First-principles data

| Formula | Symmetry | expt. | Theory | Volume per atom [Å³/atom] |
|---|---|---|---|---|
| CuScTi2S6 | P-31m | - | r2SCAN+rVV10 | 18 |
| orthorhombic B2Ga2Li2O7 | Ama2 | - | r2SCAN | 12 |
| trigonal IrTe2 | P-3m1 | IrTe2 (C2): volume 23.77 Å³/atom (100 K, diffraction) | r2SCAN+D4 | 24 |
| rhombohedral Ge3Rh4Sb6Te3 | R3 | - | r2SCAN | 24 |
| monoclinic B2BaH2O5 | Cm | B2BaH2O5 (P2/c): volume 9.91 Å³/atom (293 K, diffraction) | PBE | 11 |
| monoclinic AuBr4Cu | C2 | - | r2SCAN+D4 | 30 |
| monoclinic BeO4S | Cc | BeO4S (I-4): volume 11.59 Å³/atom (diffraction) | r2SCAN | 12 |
| rhombohedral Cu2KP | R-3m | - | HSE06 | 26 |
| Li2AuBi | Cmcm | Li2AuBi (F-43m): volume 18.38 Å³/atom (diffraction) | PBE | 21 |
| MnS | P63/mmc | MnS (F-43m): volume 21.95 Å³/atom (diffraction) | r2SCAN | 17 |
| trigonal As2CeLi2 | P-3m1 | - | r2SCAN | 22 |
| monoclinic CuLa2O6Ru | P2_1/c | - | r2SCAN | 12 |
| rhombohedral Br3GeLi | R3c | - | r2SCAN+rVV10 | 28 |
| trigonal AlGaN2 | P3m1 | - | HSE06 | 11 |
| V5MoSi2 | P42/nnm | - | PBE | 13 |
| trigonal Bi2O2Se | P-3m1 | Bi2O2Se (I4/mmm): volume 18.49 Å³/atom (diffraction) | HSE06+D3 | 19 |
| trigonal BC2Re5 | P3m1 | - | r2SCAN | 11 |
| FeZrF6 | P-1 | - | r2SCAN+U | 16 |
| rhombohedral AlLi9 | R-3m | - | PBE | 19 |
| hexagonal Hg2La | P6/mmm | volume 25.83 Å³/atom (diffraction) | r2SCAN | 27 |
| rhombohedral MgN2Si | R-3m | - | r2SCANh | 8 |
| PdRhSe2I2 | C2/m | - | rev-vdW-DF2 | 27 |
| tetragonal B2Co4Hf2NiV | P4/mbm | - | r2SCAN | 12 |
| cubic HfSn | P2_13 | volume 21.88 Å³/atom (diffraction) | r2SCAN | 22 |
| rhombohedral As2HgRb4 | R-3m | - | r2SCAN+rVV10 | 42 |
| IrTeI | P3m1 | - | r2SCAN+rVV10 | 28 |
| MgAl2Se4 | P-3m1 | - | r2SCAN+rVV10 | 24 |
| hexagonal PbS2W | P6_3/mmc | - | r2SCAN | 23 |
| trigonal LiO2V | P3m1 | - | r2SCAN+U | 10 |
| trigonal Ag2HgSe2 | P-3m1 | - | r2SCAN+rVV10 | 22 |
| rutile-type F2Fe | - | volume 12.17 Å³/atom (diffraction) | HSE06 | 12 |
| tetragonal Co4MnSe4 | P-42m | - | r2SCAN | 19 |